First-principles data

PET-OMAD-S+D3(BJ) (machine-learned potential) run on indium monotelluride (space group P6_3/mmc, #194), +1.5% [11-20] uniaxial strain (remark: without LO-TO splitting) finished: highest optical phonon frequency at Γ = 207 cm^-1
PET-OMat-S (machine-learned potential) run on Ga6PAs2Sb3 (space group P3m1, #156) (remark: without LO-TO splitting) finished: highest optical phonon frequency at Γ = 331 cm^-1
PBEsol run on InGaPAs (space group P3m1) (remark: without LO-TO splitting) finished: highest optical phonon frequency at Γ = 338 cm^-1
PBE+D3(BJ) run on gallium(III) arsenide, -0.8% [110] uniaxial strain (remark: without LO-TO splitting) finished: highest optical phonon frequency at Γ = 271 cm^-1; vs measured: unstrained GaAs (F-43m): highest zone-centre phonon 267.5 cm⁻¹ (zone-centre TO phonon)
PET-OMAD-S (machine-learned potential) run on InSc3Al2N6 (space group P3m1) (remark: without LO-TO splitting) finished: highest optical phonon frequency at Γ = 748 cm^-1
GFN1-xTB (tight binding) run on hcp iridium (space group P6_3/mmc, #194) (remark: without LO-TO splitting) finished: highest optical phonon frequency at Γ = 104 cm^-1
MACE-MPA-0 (machine-learned potential) run on HfSiCSn (space group P3m1, #156) (remark: without LO-TO splitting) finished: highest optical phonon frequency at Γ = 716 cm^-1
PBE run on Pb2SnTiO6 (space group R3m, #160), (0001) plane strained biaxially by -2% (remark: without LO-TO splitting) finished: highest optical phonon frequency at Γ = 772 cm^-1